DFT results

r²SCAN predicts that WC-type ruthenium monoboride has a DOS within ~0.2 eV of E_F of 0.260 states/eV per atom, an average v_F of 7.009 10⁵ m/s, a direction-averaged Drude plasma frequency of 5.989 eV, an ω_p (basal plane) of 6.834 eV, a bare c-axis plasma frequency ω_p,c of 3.766 eV and an orientation-averaged ρλ product of 10.30 10⁻¹⁶ Ω m².

r²SCAN predicts that monoclinic Zn2Sn2S3Se in Cm (remark: doubtful: it relaxed to a cell whose proportions differ from the given one's by over 8%) has a hole effective mass (harmonic mean over directions) of 0.853 m0, an isotropic shear modulus μ (Hill approximation) of 9.48 GPa, an isotropic Young's modulus in the Voigt–Reuss–Hill (VRH) scheme of 23.56 GPa, a ν (Hill average) of 0.242 and a polycrystalline longitudinal sound velocity of 2.596 km s⁻¹.

HSE gives orthorhombic Ca2PF in Pmmn a calculated minimum direct band gap of 1.909 eV.

r2SCAN+rVV10 predicts that tetragonal NiAu3 in P4/mmm (-3% isotropic strain within the (001) plane) has a calculated energy gap of 0.00 eV.

PET-OMAD-S (machine-learned potential) predicts that B4As3P in Cm has a polycrystalline longitudinal sound velocity of 7.760 km s⁻¹, a shear sound speed (polycrystalline) of 4.836 km s⁻¹ and a Θ_D (elastic) of 672.9 K.

B3LYP predicts that rhombohedral MgLa2ZrO6 in R-3 has a calculated energy gap of 6.36 eV.

r²SCAN predicts that Nb3Mo3Pt2 in R32 (remark: without LO-TO splitting) has a highest optical phonon frequency at Γ of 272 cm^-1.

AM05 gives triclinic Au2ZnSnS3Se in P1 a ΔE_f of -0.21 eV/atom.

LDA gives hexagonal Mg6Se5S in P-62m (remark: doubtful: it includes the strain energy of another functional's geometry) a mixing energy relative to MgSe and MgS in the P63/mmc structure of 6.017 meV atom⁻¹.

GGA-PBEsol predicts that rhombohedral HgO (mercuric oxide) in R3m has a volume of 17.5 Å3/atom. As measured, HgO (Imm2) has a volume of 16.13 Å³/atom (diffraction).

PET-OMat-S (machine-learned potential) gives AgCuAl in Cc a ΔE_f of -0.10 eV/atom.

HSE gives tetragonal Be2SSe in I-42d a calculated energy gap of 3.72 eV.

DD-r2SCANH+SOC predicts that rhombohedral HgGa4P4Se in R3m (-0.75% isotropic strain within the (0001) plane) has a calculated minimum direct band gap of 1.630 eV.

HSEsol predicts that tetragonal TaMo4 in I4/m (+3.6% isotropic strain within the (001) plane) has a calculated energy gap of 0.00 eV.

GGA-PBEsol gives rhombohedral B5N2As3 in R3m (remark: without LO-TO splitting) a highest optical phonon frequency at Γ of 991 cm^-1.

PET-OMAD-S (machine-learned potential) gives orthorhombic Co2N (dicobalt nitride) in Pnnm (+1.8% shear, axes [001] and [100]) a lowest ω_opt(Γ) (< 0 if imaginary) of 119.6 cm^-1.